Crystal	Symmetry	System	Method	Remark	Result	lab value
FrPdO2	Cmcm, no. 63	-	HSE06	-	density of electronic states g(E) within roughly 0.2 eV on either side of the Fermi level 0.459 states/eV per atom	-
ordered SrS0.25Se0.75	P4/mmm, no. 123	-	LDA	-	computed smallest direct gap 1.950 eV	-
LiN3 (lithium azide)	C2/m, no. 12	-	LDA	-	formation energy per atom -0.51 eV/atom	formation enthalpy = 10.8 kJ/mol (298 K)
GaBAs2	R3m, no. 160	(10-10) in-plane biaxial strain of +1%	r2SCAN	-	computed smallest direct gap 0.504 eV	-
TiAg3	P63/mmc	-2% biaxial strain in the (0001) plane	PBEsol	-	out-of-plane strain normal to (0001) 1.457 %	-
BeZn4Se5	I-4, no. 82	-	PBEsol	-	effective mass of electrons 0.12 m₀	-
BeZnGe2As4	I-4, no. 82	uniaxial strain ε = +1% along [110]	HSE06	-	frequency of the lowest Γ-point optical mode (negative values denote imaginary frequencies) 90.87 cm-1	-
ordered Ga0.25Al0.75N	R3m, no. 160	(0001) in-plane biaxial strain of -2%	PBEsol	-	volume 10.4 Å³ per atom	-
ilmenite-type calcium metastannate	-	uniaxial strain ε = -1% along [11-20]	rigid-ion Morse (force field)	without LO-TO splitting	top zone-centre optical mode 738 cm-1	-
ZnAlBO4	I-4, no. 82	-	AFQMC	-	cohesive energy 5.779 eV/atom	-
NbMoRu	P4/nmm, no. 129	-	HSE06	-	computed energy band gap 0.00 eV	-
ordered Sn0.25Si0.75	Pmmn, no. 59	(010) in-plane biaxial strain of -1.5%	LDA	-	strain energy E_s 5.492 meV atom⁻¹; average in-plane normal stress (+ tensile, − compressive) -2.538 GPa	-
YTaN2O	Pmc21, no. 26	-	PET-OMat-S (machine-learned potential)	-	B_0 151 GPa	-
CoNi3Ag2	P2/m	-	PBEsol+SOC	-	computed energy band gap 0.00 eV	-
PbGe2Si2	Imm2, no. 44	constrained to the SnGe2Si2 lattice	PBEsol	-	density of electronic states g(E) within roughly 0.2 eV on either side of the Fermi level 0.080 states/eV per atom	-
Ag2CdSnS4	Pm, no. 6	+4.5% strain along [100], no Poisson relaxation	PET-OMat-S (machine-learned potential)	without LO-TO splitting	top zone-centre optical mode 314 cm-1	-
CeCuGe	P63/mmc, no. 194	(0001) in-plane biaxial strain of -0.8%	r²SCAN-L	-	computed energy band gap 0.00 eV	-
tetragonal silicon(IV) sulfide	-	(001) in-plane biaxial strain of +1.6%, no out-of-plane cell relaxation	PET-OMat-S (machine-learned potential)	-	frequency of the lowest Γ-point optical mode (negative values denote imaginary frequencies) 103.6 cm-1	-
MgS	P42/mnm	-	PBEsol	without LO-TO splitting	top zone-centre optical mode 364 cm-1	MgS (Fm-3m): highest zone-centre phonon = 240 cm⁻¹ (infrared spectroscopy)
ordered CuIn0.5Ga0.5S2	I-4, no. 82	-	MS0	-	volume 20.0 Å³ per atom	-
chalcopyrite BeGeP2	-	-	PBEsol	-	formation energy per atom -0.28 eV/atom	-
SrPbSO6	P312, no. 149	-	PET-OMat-S (machine-learned potential)	without LO-TO splitting	top zone-centre optical mode 664 cm-1	-
Ni2AlGe	P4/mmm, no. 123	-	r2SCAN	-	density 7.563 g cm⁻³; average nearest-neighbor distance ⟨d_NN⟩ 2.495 Å; average distance between Al and its 8 nearest neighbours 2.495 Å; average distance between Ge and its 8 nearest neighbours 2.495 Å	-
Ga2Al5P7	R3m	-	r2SCAN	-	effective mass of electrons 0.35 m₀	-
Zr2Nb2CN	P2/m, no. 10	-	HSEsol	-	computed energy band gap 0.00 eV	-
2H-SiC	P63mc	+2.4% shear strain between [11-20] and [1-100]	PBEsol	-	frequency of the lowest Γ-point optical mode (negative values denote imaginary frequencies) 251.4 cm-1	-
BaRh2Sb2	I4/mmm, no. 139	-	PBEsol+DMFT	-	computed energy band gap 0.00 eV	-
Er2Ni2Sn	Immm	-	PBEsol	not the ground state	formation energy per atom -0.59 eV/atom	-
BaMnNiSbAs	C2221, no. 20	-	PBEsol	doubtful: the cell and its end members may not have kept one structure	BaMnNiAs2–BaMnNiSb2 mixing energy (I-4m2 endmembers as reference) 9.732 meV atom⁻¹	-
SrPtGa	P-6m2	-	vdW-DF-C09	-	formation energy per atom -0.81 eV/atom	-
Ca4AuCu	I422, no. 97	-	PET-MAD-S 1.6 (machine-learned potential)	without LO-TO splitting	top zone-centre optical mode 191 cm-1	-
InRuAs	P-62m, no. 189	-	PBEsol+DMFT	-	max. long-lived d moment (PM state) 0.130 μB; largest instantaneous d-electron local moment 1.495 μB; quasiparticle mass enhancement 1/Z 1.160	-